Cs2InTiH6 [Fm-3m] / MACE-MPA-0 (machine-learned potential) / formation enthalpy: -0.07 eV per atom
HfZrAlN3 [P3m1] / LDA (remark: doubtful: it includes the strain energy of another functional's geometry) / formation enthalpy: -1.84 eV per atom
LiAgGa2S4 [I-42m] / PBEsol+D3 (remark: doubtful: it includes the strain energy of another functional's geometry) / formation enthalpy: -0.89 eV per atom
Pb3Sn2TiO9 [Pm] / GGA-PBEsol / formation enthalpy: -1.79 eV per atom
ordered Nb0.5Ta0.5C [P4/mmm] / GGA-PBE / formation enthalpy: -0.64 eV per atom
MgCdZn2O4 [I4/mmm] / PBE+D3 / formation enthalpy: -1.67 eV per atom
BaAlSiH [P3m1] / rVV10 / formation enthalpy: -0.49 eV per atom
palladium silicide [I4/mmm] / LDA / formation enthalpy: -0.68 eV per atom; vs observed: Pd2Si (P-62m): formation enthalpy -240 kJ/mol (298 K)
GaSbTe3, two-dimensional crystal / GGA-PBEsol / formation enthalpy: -0.10 eV per atom
copper monotelluride [P6_3/mmc] / rev-vdW-DF2 / formation enthalpy: 0.00 eV per atom; vs observed: CuTe (Pmmn): formation enthalpy -23.19 kJ/mol (powder, 298 K, high-speed emf)
Al4PAs2Sb [Aem2] / GGA-PBEsol / formation enthalpy: -0.36 eV per atom
ordered Ga0.625Al0.375Te [P3m1] / r²SCAN (remark: doubtful: it includes the strain energy of another functional's geometry) / formation enthalpy: -0.45 eV per atom